compound  space group  system  functional  result  lab value
CsNdO$_2$  I4$_1$/amd, #141  -  GGA-PBE  cell volume per atom 21 Å³ per atom  CsNdO2 (P63/mmc): volume 20.03 Å³/atom (diffraction)
Bi$_2$O$_2$Se  I4/mmm, #139  uniaxial [001] strain of -4.5%  GW (G0W0@PBE)  computed E$_{gap}$ 0.8 eV  -
tetragonal GeO$_2$  -  at p = 12 GPa  vdW-DF-cx  computed E$_{gap}$ 1.5 eV  GeO2 (rutile, P42/mnm) at ambient pressure: band gap 4.68 eV (10 K, optical absorption)
ordered Ge$_{0.125}$Si$_{0.875}$  P$\bar{4}$3m, #215  uniaxial [111] strain of -2%  GW (G0W0@PBE)  computed smallest valence-to-conduction band gap at the same k-point 0.665 eV  -
akimotoite (MgSiO$_3$)  R$\bar{3}$, #148  biaxially strained by -1% in the (0001) plane  GW (G0W0@PBEsol)  computed smallest valence-to-conduction band gap at the same k-point 8.711 eV  unstrained MgSiO3 (enstatite, Pbca): band gap 8.8 eV (300 K, normal-incidence specular reflectance)
ordered In$_{0.75}$Ga$_{0.25}$Te$_{0.5}$Se$_{0.5}$  P3m1, #156  biaxially strained by +0.5% in the (0001) plane  HSE06  computed smallest valence-to-conduction band gap at the same k-point 0.783 eV  -
ZnCd$_2$Se$_2$Te  P3m1, #156  -  GGA-PBE  directionally averaged hole effective mass (harmonic mean) 0.153 m_0; VRH shear modulus G 17.15 GPa; Young's modulus (Voigt–Reuss–Hill average) 45.59 GPa; C11 71.83 GPa; C12 32.61 GPa  -
Ti$_2$Ta$_2$Co$_5$Ni  P4mm, #99  uniaxial [001] strain of -1%  GGA-PBEsol  a 3.021 Å; unit-cell edge length c 13.85 Å; density ρ 10.65 g/cm³; mean nearest-neighbour (NN) spacing 2.522 Å; shortest Ni–X distance (X in the first shell) 2.468 Å; distance from nickel to the furthest atom in its first coordination sphere 2.527 Å  -